Computed values

Li4SO3 (P3m1) by MACE-MPA-0 (machine-learned potential) → V/N 10.0 Å³/atom
trigonal InAgAu₃ (P3m1, trigonal) by DFT (PBE) → V/N 21.1 Å³/atom
monoclinic SnGeSeTe (P2₁/m, monoclinic) by rev-vdW-DF2 → V/N 28.1 Å³/atom
hexagonal HfBe₅ (P6/mmm, hexagonal) by DFT (PBE) → V/N 10.2 Å³/atom
low cristobalite (silicon(IV) oxide) by r2SCAN meta-GGA → V/N 14.3 Å³/atom; vs experiment: volume 14.35 Å³/atom (diffraction)
zinc-blende indium monoantimonide (F4̄3m, cubic) by PET-MAD-S 1.6 (machine-learned potential) → V/N 35.0 Å³/atom; vs experiment: volume 33.85 Å³/atom (diffraction)
orthorhombic ordered InTe₀.₅S₀.₅ (Pmn2₁, orthorhombic) by SevenNet-0 (machine-learned potential) → V/N 28.7 Å³/atom
orthorhombic EuSrSi₃Ge (Imm2, orthorhombic) by DFT (PBEsol) → V/N 21.5 Å³/atom
cubic Ba₃K (Fm3̄m, cubic) by DFT-LDA → V/N 56.6 Å³/atom
tetragonal WNi (P4/mmm, tetragonal) by SevenNet-0 (machine-learned potential) → V/N 13.4 Å³/atom
monoclinic disodium carbonate by MACE-MPA-0+D3(BJ) (machine-learned potential) → V/N 11.6 Å³/atom; vs experiment: volume 11.56 Å³/atom (295 K, diffraction)
monoclinic AlGa₃As₃Sb (Cm, monoclinic) by MACE-MPA-0 (machine-learned potential) → V/N 25.0 Å³/atom
CsRbTeBr6 (F-43m) by DFT (PBEsol) → V/N 35.2 Å³/atom
marcasite-type osmium diphosphide by r2SCAN meta-GGA → V/N 14.8 Å³/atom; vs experiment: volume 14.45 Å³/atom (120 K, diffraction)
cubic Laves phase Ni₂Hf by vdW-DF-C09 → V/N 13.2 Å³/atom; vs experiment: volume 13.72 Å³/atom (diffraction)
rhombohedral GeBi₂I₂ (R3̄m, rhombohedral) by DFT-LDA → V/N 32.5 Å³/atom
SnSi3C4 (P-43m) by DFT (PBEsol) → V/N 11.6 Å³/atom
triclinic MoTaW₁₂ (P1̄, triclinic) by PET-OMat-S (machine-learned potential) → V/N 16.3 Å³/atom
rhombohedral Al₂BiScO₆ (R3, rhombohedral) by MACE-MPA-0 (machine-learned potential) → V/N 10.8 Å³/atom
LaRhGe3 (I4mm) by DFT (PBEsol) → V/N 19.4 Å³/atom
WMoGe2Si2 (Amm2) by MACE-MPA-0 (machine-learned potential) → V/N 14.4 Å³/atom
rhombohedral KCsGe₂I₆ (R3m, rhombohedral) by PET-MAD-S 1.6 (machine-learned potential) → V/N 44.0 Å³/atom
monoclinic Ga₃Al₃As₄Sb₂ (Cm, monoclinic) by SevenNet-0 (machine-learned potential) → V/N 25.6 Å³/atom
Th3Sc (Pm-3m) by DFT (PBEsol) → V/N 29.0 Å³/atom
B1 zirconium(III) nitride by MS2 → V/N 12.0 Å³/atom; vs experiment: volume 11.99 Å³/atom (diffraction)
As2Se3 (C2/m) by DFT-LDA → V/N 22.2 Å³/atom; vs experiment: volume 23.13 Å³/atom (diffraction)
rhombohedral PtNi (R3̄m, rhombohedral) by DFT-LDA → V/N 12.7 Å³/atom
orthorhombic FeNi₃ (Pmmn, orthorhombic) by DFT (PBE) → V/N 11.1 Å³/atom; vs experiment: FeNi3 (Pm-3m): volume 11.14 Å³/atom (diffraction)
tetragonal Co₃V (I4/mmm, tetragonal) by DFT (PBEsol) → V/N 10.7 Å³/atom; vs experiment: Co3V (P6/mmm): volume 11.21 Å³/atom (diffraction)
cubic Ag₃Cu (Pm3̄m, cubic) by DFT (PBEsol) → V/N 15.4 Å³/atom
simple cubic germanium by DFT (PBEsol) → V/N 19.0 Å³/atom; vs experiment: Ge (Fd-3m): volume 22.63 Å³/atom (298 K, diffraction)
TaReSi4 (P-1) by PET-OMAD-S (machine-learned potential) → V/N 13.6 Å³/atom